Calculated properties

PET-OMat-S (machine-learned potential) run on LiFe6Ge4 (space group R-3m, #166), (0001)-plane biaxial strain: +1.5% finished: volume = 13 Å³ per atom [expt.: unstrained LiFe6Ge4 (R-3m): volume = 13.13 Å³/atom (diffraction)]
PBE run on niobium-tin (Nb3Sn) (space group Pm-3m, #221) finished: volume = 19 Å³ per atom [expt.: Nb3Sn (Pm-3n): volume = 18.64 Å³/atom (diffraction)]